DFT results

Rb₂TaNbO₆ in Amm2
functional: MACE-MPA-0+D3(BJ) (machine-learned potential)
atomic volume: 13.7 Å^3/atom

hexagonal lithium peroxide in P6₃/mmc, (101̄0) plane strained biaxially by +0.8%
functional: PBEsol
atomic volume: 8.1 Å^3/atom
observed: unstrained LiO (P63/mmc): volume 8.37 Å³/atom (diffraction)